compound & space group & system & theory & remark & result & measured \\
\hline
Mn$_2$FePdNi$_{12}$ & Pmmm, #47 & - & PET-OMat-S (machine-learned potential) & - & lowest optical-branch frequency at the BZ center (negative for an imaginary mode) 133.1 cm^-1 & - \\
In$_5$Ga$_3$P$_3$Sb$_5$ & Pm, #6 & - & PET-OMAD-S (machine-learned potential) & without LO-TO splitting & highest Γ-point phonon frequency 310 cm^-1 & - \\
ordered MgS$_{0.25}$Se$_{0.25}$Te$_{0.5}$ & P$\bar{4}$2m & - & DFT-LDA & - & volume 28.1 Å^3/atom & - \\
Mg$_6$ZnO$_7$ & R$\bar{3}$m, #166 & (0001) in-plane biaxial strain of +1.2% & rigid-ion Morse (force field) & - & total energy per atom referenced to zero strain 2.897 meV per atom; avg. in-plane stress (+ = tension) 4.006 GPa & - \\
SrMgSe$_2$ & R$\bar{3}$m, #166 & (0001) in-plane biaxial strain of +1.5% & DFT (PBEsol) & without LO-TO splitting & highest Γ-point phonon frequency 246 cm^-1 & - \\
SnPb$_4$SSe$_4$ & I4mm, #107 & uniaxially strained by +1% along [100], zero transverse strain & rev-vdW-DF2 & - & total energy per atom referenced to zero strain 0.709 meV per atom; σ (uniaxial, tension positive) 0.841 GPa & - \\
PbTiO$_3$ & P4/mbm, #127 & - & DFT (PBE) & - & volume 12.5 Å^3/atom & PbTiO3 (P4mm): volume = 12.68 Å³/atom (298 K, diffraction) \\
CaMg$_2$Bi$_2$ & P$\bar{3}$m1, #164 & - & DFT (PBE) & - & theoretical min. direct gap 0.541 eV & - \\